GaSe, neutral vacancy on the Ga sublattice (VGa) in a sheet, biaxial strain ε∥ = +2%, cell size 36 atoms by PW91 => calculated maximum bandgap in the neighbourhood of the Fermi energy 0.815 eV, calculated electronic gap between occupied and empty levels 0.000 eV
In₂Sb₂TeSe₅, 2D sheet by GGA-PBE => alloy formation energy referenced to the corresponding InSbTe₃ and InSbSe₃ sheets 23.36 meV atom⁻¹
GeSiP₂ in #8, 2D sheet, 3-layer by PBE+D3 (remark: doubtful) => ionization energy 4.66 eV
Sb₈Se₆Te₃S₃, 2D sheet by PET-OMat-S (machine-learned potential) => E_f -0.20 eV atom⁻¹
Ge₂SbAsTe₅ in #156, neutral vacancy on the Ge sublattice (VGe) (site 2 of 2), 36-site supercell, all Δμ = 0 relative to the elemental phases by LDA (remark: doubtful: it includes the strain energy of another functional's geometry) => E_f 0.65 eV
WPI in #186, 2D sheet, 2-layer by LDA (remark: doubtful) => work function φ 3.37 eV
PtS₂ in #164, 2D sheet, 2-layer by HSE => ionization energy 5.97 eV
In₂CS in #156, substitutional Sn impurity at the In site (SnIn) (4-fold site), with 25% tin and +1% equibiaxial strain parallel to (0001) in the ordered crystal's frame by GGA-PBE (remark: doubtful) => net μ_spin per cell 0.338 μB, maximum site-projected spin moment 0.082 μB
CaF₂ in #136 by GGA-PBE => highest phonon frequency at q = 0 for the cell used in the calculation 413.2 cm^-1
ReWMoO₉ in #156 by optB88-vdW => average DOS within approximately ±0.4 eV of the Fermi level 0.141 states/eV per atom
Ga₅As₄Sb in #160, (112̄0) face, 8.3 Å thick by SevenNet-0 (machine-learned potential) => γ_surf 0.47 J m⁻²
HfTiSi4 in F222, (110) surface, 8.5 Å film by r²SCAN => γ_surf 2.20 J m⁻²
scheelite-type ZrSiO₄, substitutional Ta impurity at the Zr site (TaZr), 1 of 4 replaced by HSE06@PBE => calculated maximum bandgap in the neighbourhood of the Fermi energy 3.883 eV, calculated electronic gap between occupied and empty levels 2.276 eV, net μ_spin per cell 1 μB, maximum site-projected spin moment 0.732 μB [experimental value: undoped ZrSiO4 (amorphous): band gap 6.0 eV]
Fe₃Co₄Ni₅ in #6 by SevenNet-0 (machine-learned potential) => B0 147 GPa
1T-NiTe₂ by LDA => cell volume per atom 21.8 Å3/atom [experimental value: volume 22.94 Å³/atom (diffraction)]
SiSn in #8 by GGA-PBE => E_f 0.15 eV atom⁻¹